With r2SCAN+U, we obtain for PdTi11O24 [P2] a formation energy from the elements of -3.1 eV atom⁻¹.

With r²SCAN, we obtain for orthorhombic ZnCo₄B₄ [#71] a formation energy from the elements of -0.2 eV atom⁻¹.

With r²SCAN, we obtain for monoclinic ZrYGe₂ [#11] a formation energy from the elements of -0.9 eV atom⁻¹.

Calculations on CuNiVO4 [P4122] with r2SCAN+U yield a formation energy from the elements of -1.6 eV atom⁻¹.

With r2SCAN+rVV10, we obtain for tetragonal InTa₈Te [#107] a formation energy from the elements of 0.0 eV atom⁻¹.

Calculations on La2PaO3Te2 [P4/nmm] with r²SCAN yield a formation energy from the elements of -3.0 eV atom⁻¹.

Calculations on triclinic Zn₃B₂O₆ [#2] with r²SCAN yield a formation energy from the elements of -2.0 eV atom⁻¹.

With r2SCAN+rVV10, we obtain for orthorhombic Ta₄Er₃Ho₃B₂₀ [#65] a formation energy from the elements of -0.8 eV atom⁻¹.

With r2SCAN+rVV10, we obtain for trigonal Zn₂MgAs₂ [#164] a formation energy from the elements of -0.4 eV atom⁻¹.

Calculations on CsSc2Sb2 [I4/mmm] with r2SCAN+rVV10 yield a formation energy from the elements of -0.9 eV atom⁻¹.

Calculations on Ta4BeSi3As4 [Amm2] with r²SCAN yield a formation energy from the elements of -0.5 eV atom⁻¹.

With r²SCAN, we obtain for orthorhombic TaMgBaN₃ [#63] a formation energy from the elements of -1.3 eV atom⁻¹.

With r²SCAN, we obtain for hexagonal PdSe [#194] a formation energy from the elements of -0.3 eV atom⁻¹.

With r2SCAN+rVV10, we obtain for orthorhombic MgBi₂Te₄ [#36] a formation energy from the elements of -0.5 eV atom⁻¹.

With r²SCAN, we obtain for α-Al₃Y a formation energy from the elements of -0.5 eV atom⁻¹. When it is measured, the formation enthalpy is -0.481 eV per atom (give or take 0.019, at 298 K, by high-temperature Calvet calorimetry).

Calculations on rhombohedral Zn₂NiB₂F₁₄ [#148] with r2SCAN+rVV10 yield a formation energy from the elements of -2.6 eV atom⁻¹.

With r2SCAN+rVV10, we obtain for alpha-PbO2-type GeO₂ a formation energy from the elements of -1.9 eV atom⁻¹. When GeO2 (phase not stated) is measured, the formation enthalpy is -131.7 kcal/mol (298 K).

With r²SCAN, we obtain for Ru2Re3O12 [Cmm2] a formation energy from the elements of -1.5 eV atom⁻¹.

Calculations on Sr2CaF6 [P3112] with r2SCAN+rVV10 yield a formation energy from the elements of -4.3 eV atom⁻¹.

Calculations on trigonal BeMn₁₅Ca₇BaP₁₆ [#156] with HSE yield a formation energy from the elements of -1.0 eV atom⁻¹.

Calculations on triclinic Al₄CuNa₃O₈ [#1] with HSE yield a formation energy from the elements of -2.5 eV atom⁻¹.

With HSE, we obtain for tetragonal TaRbTeO₆ [#91] a formation energy from the elements of -2.0 eV atom⁻¹.

With r2SCAN+rVV10, we obtain for orthorhombic KBa₃CN₅F₄ [#67] a formation energy from the elements of -2.1 eV atom⁻¹.

Calculations on CsScIr5Ge2 [P4/mmm] with r²SCAN yield a formation energy from the elements of -0.3 eV atom⁻¹.

With r2SCAN+U, we obtain for CaNi4O8 [R-3m] a formation energy from the elements of -1.3 eV atom⁻¹.

Calculations on orthorhombic CuRb₂I₃ [#62] with r²SCAN yield a formation energy from the elements of -1.2 eV atom⁻¹.

Calculations on Ni2SbAs [Pmmn] with r²SCAN yield a formation energy from the elements of -0.3 eV atom⁻¹.

With r²SCAN, we obtain for Ca3LaH9 [P3m1] a formation energy from the elements of -0.7 eV atom⁻¹.

With r²SCAN, we obtain for orthorhombic PdBiO₄ [#65] a formation energy from the elements of -0.7 eV atom⁻¹.

Calculations on Cu5Au4Si [Cmmm] with r²SCAN yield a formation energy from the elements of 0.0 eV atom⁻¹.

With r2SCAN+U+rVV10, we obtain for tetragonal VO(HCO₂)₂ [#90] a formation energy from the elements of -1.4 eV atom⁻¹.

With r²SCAN, we obtain for AlTi6O3 [I4mm] a formation energy from the elements of -1.8 eV atom⁻¹.